compound, space group, case, functional, remark, result, measured
LaIrGe, I41md, -1.6% uniaxial strain along [001], r2SCAN meta-GGA, -, "density of states within about 0.2 eV of the Fermi level 0.418 states/eV per atom; energy relative to the unstrained cell 2.185 meV/atom; uniaxial stress, positive in tension -2.041 GPa", -
Ge5Si3, P3m1, +1.5% biaxial strain in the (0001) plane, DFT (PBE), -, "energy relative to the unstrained cell 5.448 meV/atom; mean in-plane stress, positive in tension 2.526 GPa", -
Ca2H3O6P, P-62m, "ε = +3.6% along [0001], all other strain components zero", GLLB-SC, -, computed smallest direct gap 4.423 eV, -
AlKTe2, I4/mcm, (001) plane strained biaxially by +1%, BLYP+D3, -, "energy relative to the unstrained cell 1.031 meV/atom; mean in-plane stress, positive in tension 0.452 GPa", -
Fe9CoPt2, P2/m, +3.6% shear strain between [001] and [010], DFT (PBEsol), -, mean distance to the nearest neighbour 2.443 Å; shortest distance from Fe to its first shell of neighbours 2.382 Å; longest distance from Fe to its first shell of neighbours 3.179 Å, -
CdGe2O7Sn, C2, -, MACE-MPA-0 (machine-learned potential), -, lowest optical phonon at the zone centre (negative if imaginary) 34.63 cm⁻¹, -
β-indium monoselenide, P63/mmc, (0001) plane strained biaxially by +0.8%, r2SCAN+D4, without LO-TO splitting, highest zone-center phonon 224 cm-1, unstrained InSe (P63/mmc): highest zone-centre phonon 227 cm⁻¹ (micro-Raman at room temperature)
B3FeLuP, Pbam, -, DFT (PBE), -, formation energy -0.33 eV/atom, -
O6PbSrTi2, Fm-3m, -2% strain applied along the [001] axis, r2SCAN meta-GGA, -, "energy relative to the unstrained cell 4.568 meV/atom; uniaxial stress, positive in tension -5.990 GPa", -
AuCuSn2, Pmma, -, PBE+D3, -, density of states within about 0.2 eV of the Fermi level 0.347 states/eV per atom, -
CNNbTi, P3m1, -, MACE-MPA-0 (machine-learned potential), -, elastic constant C44 105.2 GPa; Poisson's ratio (Hill average) 0.305; longitudinal speed of sound in a polycrystal 8.518 km/s; transverse speed of sound in a polycrystal 4.513 km/s; elastic Debye temperature 679.2 K, "CNNbTi (alloy, Fm-3m): Poisson's ratio 0.22 (sound velocity)"
Mo3ReS8, Pmm2, -, r2SCAN+D3(BJ), -, formation energy -0.89 eV/atom, -
Li2NbS6Ta, R-3, -0.5% strain applied along the [0001] axis, DFT (PBEsol), -, "density of states within about 0.2 eV of the Fermi level 0.058 states/eV per atom; energy relative to the unstrained cell 0.161 meV/atom; uniaxial stress, positive in tension -0.480 GPa", -
Sc2InAlN4, R-3m, "+2% uniaxial strain along [0001], other dimensions held", DFT (PBEsol), without LO-TO splitting, highest zone-center phonon 658 cm-1, -
AsGaIn2Li4, R-3m, -, MACE-MPA-0 (machine-learned potential), -, lowest optical phonon at the zone centre (negative if imaginary) 35.57 cm⁻¹, -
O8SiZr3, P2/m, -, DFT (PBEsol), -, formation energy -3.18 eV/atom, -
PbSi14Sn, P-42m, -, optB86b-vdW, doubtful: it includes the strain energy of another functional's geometry, formation energy 0.15 eV/atom, -
boron nitride (BN), P63/mmc, -, r2SCAN+rVV10, -, lowest optical phonon at the zone centre (negative if imaginary) 33.47 cm⁻¹, -
Bi2FeLaO6, R3, -, PET-OMat-S (machine-learned potential), -, volume 15.4 Å³/atom, -
disilicon dinitride oxide (Si2N2O), Cmc21, +3% strain applied along the [010] axis, SevenNet-0 (machine-learned potential), -, volume 12.4 Å³/atom, unstrained Si2N2O (Cmc21): volume 11.76 Å³/atom (diffraction)
Si4TiZr, Amm2, -, DFT (PBEsol), -, density of states within about 0.2 eV of the Fermi level 0.231 states/eV per atom, -
LiO2W, R-3m, -, SCAN, -, computed band gap 0.00 eV, -
GeI3Tl, R3m, +1.6% strain applied along the [0001] axis, r2SCAN meta-GGA, -, mean transverse strain -0.217 %, -
Ge3N8Si3, Pm, -, DFT (PBEsol), -, lattice constant a 7.815 Å; lattice constant b 2.995 Å; lattice constant c 7.845 Å; density 4.313 g/cm³; mean distance to the nearest neighbour 1.762 Å; β of the conventional cell 119.7 °, -